Calculated properties

At the HSE06+D3 level, P4SO7 (P-1) shows a computed lowest direct bandgap of 5.559 eV.
At the r2SCAN0 level, triclinic GaB4As3PSb (P1) shows a computed lowest direct bandgap of 3.202 eV.
At the r2SCAN+D3(BJ) level, triclinic C4H9NO2S (P-1) (remark: doubtful: the cell isn't fully relaxed) shows a computed lowest direct bandgap of 4.779 eV.
At the vdW-DF-cx level, monoclinic GeF4 (germanium tetrafluoride) (C2/c) (+3% biaxial strain in the (010) plane) shows a computed lowest direct bandgap of 6.074 eV.
According to BEEF-vdW, rhombohedral Pb7SSe4Te2 (R-3m) has a computed lowest direct bandgap of 0.613 eV.
At the SCAN0 level, cubic Ba6SnO8 (Fm-3m) (+3% biaxial strain in the (001) plane, other dimensions held) shows a computed lowest direct bandgap of 3.575 eV.
At the HSE level, rhombohedral Cd2BO3F (R-3c) shows a computed lowest direct bandgap of 4.540 eV, a shear modulus (VRH average) of 10.06 GPa, a VRH Young's modulus of 28.77 GPa, a stiffness matrix element C11 of 116.7 GPa, a stiffness matrix element C12 of 62.95 GPa and a stiffness matrix element C13 of 55.83 GPa.
At the rev-vdW-DF2 level, orthorhombic tin selenide (Pnma) shows a computed lowest direct bandgap of 0.692 eV. As measured, it has a smallest direct gap of 1.07 eV (orthorhombic (GeS-type, Pnma), single crystal, 20 K, photoreflectance).
According to HSE06@PBE, monoclinic In2Ga2GeO8 (C2/m) (-2% biaxial strain in the (001) plane) has a computed lowest direct bandgap of 3.506 eV.
At the GGA-PBEsol level, CsCl-type strontium selenide shows a computed lowest direct bandgap of 1.212 eV. Experiment gives SrSe (NaCl structure, Fm-3m) a smallest direct gap of 4.47 eV (2 K, at X).
According to GGA-PBEsol, monoclinic PbPtO4 (P2/m) (on the lattice of SnPtO4) has a computed lowest direct bandgap of 0.623 eV.
According to HSE, orthorhombic MgGe2O5 (Cmcm) has a computed lowest direct bandgap of 4.579 eV.